According to MACE-MPA-0 (machine-learned potential), Zn₂Hg₂SeTe₃ in P3m1, No. 156 has a cell volume per atom of 31.8 Å3/atom.
According to MACE-MPA-0 (machine-learned potential), LiLa₂NbO₆ in P2₁/c, No. 14 (-0.5% biaxial strain in the (001) plane) has a cell volume per atom of 13.2 Å3/atom.
According to MS2, TiAuGa in F4̄3m, No. 216 (-2.4% biaxial strain in the (001) plane) has a cell volume per atom of 18.0 Å3/atom.
At the r2SCAN+D3(BJ) level, Nb₃SnS₇Se in P3m1, No. 156 shows a cell volume per atom of 20.6 Å3/atom.
At the PET-OMat-S (machine-learned potential) level, KPt₂As₂ in I4/mmm, No. 139 shows a cell volume per atom of 24.1 Å3/atom.
According to HSEsol, SnSiGe₂ in Pmm2, No. 25 (at 4.5 GPa) has a cell volume per atom of 23.0 Å3/atom.
At the r2SCAN-L level, BaO in F4̄3m, No. 216 shows a cell volume per atom of 25.9 Å3/atom.
According to PET-OMat-S+D3(BJ) (machine-learned potential), ZrSn₂S₃Se₃ in P3m1, No. 156 has a cell volume per atom of 24.0 Å3/atom.
According to SevenNet-0 (machine-learned potential), W₃Mo in Pmm2, No. 25 has a cell volume per atom of 16.4 Å3/atom.
At the DFT (r2SCAN) level, GaNbO₄ in F4̄3m, No. 216 shows a cell volume per atom of 25.0 Å3/atom. Experimentally, GaNbO4 (C2) has a volume of 12.59 Å³/atom (diffraction).
At the DFT (PBEsol) level, MoW₃N₄ in Amm2, No. 38 shows a cell volume per atom of 10.0 Å3/atom.
At the DFT (LDA) level, Ba2HgO2Cl2 in C2/m shows a cell volume per atom of 22.8 Å3/atom.
At the DFT (r2SCAN) level, MgGeP₂ in I4̄2d, No. 122 (at 1.5 GPa) shows a cell volume per atom of 21.6 Å3/atom.
At the rVV10 level, Sr₃Bi₂Se₆ in R3̄m, No. 166 (-0.5% uniaxial strain along [1-100]) shows a cell volume per atom of 30.6 Å3/atom.
At the PET-OMAD-S (machine-learned potential) level, Ga₅NAs₄ in R3m, No. 160 shows a cell volume per atom of 20.3 Å3/atom.
According to BLYP, BaPdO₃ in P6₃mc, No. 186 (-2.4% uniaxial strain along [11-20]) has a cell volume per atom of 16.2 Å3/atom.
According to DFT (PBEsol), KGaGeSeS₃ in P1, No. 1 has a cell volume per atom of 26.4 Å3/atom.
At the DFT (PBEsol) level, LaLuZrGa₂ in I4̄m2, No. 119 (at 2 GPa) shows a cell volume per atom of 23.3 Å3/atom.
According to hybrid DFT (HSE06), Ti₃LiAl₂ in Cmmm, No. 65 has a cell volume per atom of 16.0 Å3/atom.
According to DFT (PBEsol), Zr₃PdPt₂Zn₃In₃ in Imm2, No. 44 (at 10 GPa) has a cell volume per atom of 16.4 Å3/atom.
According to rVV10, WTiS3Te in P3m1 has a cell volume per atom of 20.8 Å3/atom.
According to DFT (r2SCAN), SrPbCl₄ in R3̄m, No. 166 (1 + 1 superlattice) has a cell volume per atom of 28.5 Å3/atom.
According to hybrid DFT (HSE06), SnGe in C2/m (at 8 GPa) has a cell volume per atom of 25.7 Å3/atom.
At the r2SCAN+D3(BJ) level, La₃YTeSe₃At₄ in Cm, No. 8 shows a cell volume per atom of 39.1 Å3/atom.